Simulation summary

r2SCAN gives ScMn2Fe4Ga6 in Immm, No. 71 a site magnetic moment (max.) of 2.92 Bohr magnetons, a saturation magnetisation μ_0M_s of 0.83 T, an absolute spin polarisation at the Fermi level of 41 % and an energy advantage of parallel spin alignment over the best alternative arrangement of 28 meV per magnetic atom. r2SCAN+U gives Cs3FeO3 in C2/m a site magnetic moment (max.) of 3.68 Bohr magnetons, a saturation magnetisation μ_0M_s of 0.00 T and an energy advantage of parallel spin alignment over the best alternative arrangement of -37.5 meV per magnetic atom. r2SCAN predicts that strontium chromium rhenium oxide double perovskite in I4/m, No. 87 has a site magnetic moment (max.) of 2.20 Bohr magnetons, a saturation magnetisation μ_0M_s of 0.10 T and an absolute spin polarisation at the Fermi level of 100 %. Measurements on it find a saturation moment per atom of 0.086 μB (double perovskite, 4.2 K, at 5 T, 76.7% B-site order). r2SCAN gives MgCoSi in Imma a site magnetic moment (max.) of 0.88 Bohr magnetons, a saturation magnetisation μ_0M_s of 0.24 T, an absolute spin polarisation at the Fermi level of 42 % and an energy advantage of parallel spin alignment over the best alternative arrangement of 13.5 meV per magnetic atom. r2SCANh gives CrF2 (chromous fluoride) in Pbca, No. 61 a site magnetic moment (max.) of 3.12 Bohr magnetons, a saturation magnetisation μ_0M_s of 1.27 T and an energy advantage of parallel spin alignment over the best alternative arrangement of 1 meV per magnetic atom. When CrF2 (P21/c) is measured, the ordered moment is 3.96 μB (for Cr, 4.2 K). r2SCAN gives MnRhH2 in R-3m, No. 166 a site magnetic moment (max.) of 3.67 Bohr magnetons, a saturation magnetisation μ_0M_s of 0.00 T, an absolute spin polarisation at the Fermi level of 0.0 % and an energy advantage of parallel spin alignment over the best alternative arrangement of -50 meV per magnetic atom. PBE gives CsCl-type LaHg in Pm-3m a site magnetic moment (max.) of 0.17 Bohr magnetons, a saturation magnetisation μ_0M_s of 0.07 T, an absolute spin polarisation at the Fermi level of 38 % and an energy advantage of parallel spin alignment over the best alternative arrangement of 9 meV per magnetic atom. r2SCAN+U predicts that Bi2CoFeO6 in P1 has a site magnetic moment (max.) of 3.88 Bohr magnetons, a saturation magnetisation μ_0M_s of 0.19 T and an energy advantage of parallel spin alignment over the best alternative arrangement of -164 meV per magnetic atom. r2SCAN+U predicts that La2NiMnO6 (lanthanum nickel manganese oxide) in C2/m, No. 12 has a site magnetic moment (max.) of 2.73 Bohr magnetons, a saturation magnetisation μ_0M_s of 0.50 T and an energy advantage of parallel spin alignment over the best alternative arrangement of 29 meV per magnetic atom. Experimentally, La2NiMnO6 (P21/c) has a net moment of 0.495 μB/atom (roughly, at 5 K, from the saturation magnetisation, on a polycrystal). Experimentally, La2NiMnO6 (double perovskite) has an ordered moment of 3 μB (ceramic, for Mn, neutron diffraction). r2SCAN gives K2CoCl4 (dipotassium tetrachlorocobaltate) in P2_1/m, No. 11 a site magnetic moment (max.) of 2.48 Bohr magnetons, a saturation magnetisation μ_0M_s of 0.00 T and an energy advantage of parallel spin alignment over the best alternative arrangement of 0.0 meV per magnetic atom. r2SCAN gives Ag2Fe4S7 in C2, No. 5 a site magnetic moment (max.) of 3.36 Bohr magnetons and a saturation magnetisation μ_0M_s of 0.00 T. r2SCANh gives K2AgF6 in I4/mmm, No. 139 a site magnetic moment (max.) of 0.39 Bohr magnetons, a saturation magnetisation μ_0M_s of 0.00 T and an energy advantage of parallel spin alignment over the best alternative arrangement of -2 meV per magnetic atom. r2SCAN gives GdCo4ZnSi3 in I4mm a site magnetic moment (max.) of 7.07 Bohr magnetons, a saturation magnetisation μ_0M_s of 0.00 T, an absolute spin polarisation at the Fermi level of 0.0 % and an energy advantage of parallel spin alignment over the best alternative arrangement of -8.4 meV per magnetic atom. r2SCAN+U predicts that Co3Sc2F15 in Pmm2, No. 25 has a site magnetic moment (max.) of 3.14 Bohr magnetons, a saturation magnetisation μ_0M_s of 0.00 T and an energy advantage of parallel spin alignment over the best alternative arrangement of -130 meV per magnetic atom. r2SCAN gives MnPdHg8 in Pm, No. 6 a site magnetic moment (max.) of 4.17 Bohr magnetons, a saturation magnetisation μ_0M_s of 0.00 T, an absolute spin polarisation at the Fermi level of 0.0 % and an energy advantage of parallel spin alignment over the best alternative arrangement of -52 meV per magnetic atom. HSE06 gives ReO3-type ferric fluoride in Pm-3m, No. 221 a site magnetic moment (max.) of 4.11 Bohr magnetons, a saturation magnetisation μ_0M_s of 0.00 T and an energy advantage of parallel spin alignment over the best alternative arrangement of -157 meV per magnetic atom. Experimentally, FeF3 (R-3c) has a saturation magnetisation of 0.004 T (300 K). Experimentally, FeF3 (pyrochlore, Fd-3m) has an ordered moment of 3.32 μB (for Fe, neutron diffraction). r2SCAN gives GdNbReB6 in Pmma, No. 51 a site magnetic moment (max.) of 6.94 Bohr magnetons, a saturation magnetisation μ_0M_s of 0.00 T, an absolute spin polarisation at the Fermi level of 0.0 % and an energy advantage of parallel spin alignment over the best alternative arrangement of -3 meV per magnetic atom. PBE gives CsCl-type FeCo a site magnetic moment (max.) of 2.81 Bohr magnetons, a saturation magnetisation μ_0M_s of 2.30 T, an absolute spin polarisation at the Fermi level of 58 % and an energy advantage of parallel spin alignment over the best alternative arrangement of 152 meV per magnetic atom. When FeCo (Pm-3m) is measured, the ordered moment is 3.05 μB (ordered CsCl type, for Fe, approximate) and the saturation magnetisation is 2.433 T (wairauite). r2SCAN+U gives CsCoO2 in I-42d, No. 122 a site magnetic moment (max.) of 2.72 Bohr magnetons, a saturation magnetisation μ_0M_s of 0.00 T and an energy advantage of parallel spin alignment over the best alternative arrangement of -295 meV per magnetic atom. As measured, CsCoO2 (Cmce) has an ordered moment of 2.628 μB (for Co, 300 K, neutron powder diffraction). r2SCAN+U gives Cu4CrTeBr6 in I-4m2, No. 119 a site magnetic moment (max.) of 3.63 Bohr magnetons, a saturation magnetisation μ_0M_s of 0.13 T and an absolute spin polarisation at the Fermi level of 12 %. PBEsol predicts that Co3Ni3N2 in P321 (remark: the magnetic order is undecided) has a site magnetic moment (max.) of 0.62 Bohr magnetons, a saturation magnetisation μ_0M_s of 0.00 T, an absolute spin polarisation at the Fermi level of 0.0 % and an energy advantage of parallel spin alignment over the best alternative arrangement of -1 meV per magnetic atom. r2SCAN gives TaVMn in Amm2 a site magnetic moment (max.) of 2.45 Bohr magnetons, a saturation magnetisation μ_0M_s of 0.00 T, an absolute spin polarisation at the Fermi level of 0.0 % and an energy advantage of parallel spin alignment over the best alternative arrangement of -24 meV per magnetic atom. r2SCAN gives La2Co in P-3m1, No. 164 a site magnetic moment (max.) of 1.68 Bohr magnetons, a saturation magnetisation μ_0M_s of 0.25 T and an absolute spin polarisation at the Fermi level of 2 %. HSE06 predicts that K2HgPdF6 in Fm-3m, No. 225 has a site magnetic moment (max.) of 1.42 Bohr magnetons, a saturation magnetisation μ_0M_s of 0.00 T and an energy advantage of parallel spin alignment over the best alternative arrangement of -29 meV per magnetic atom.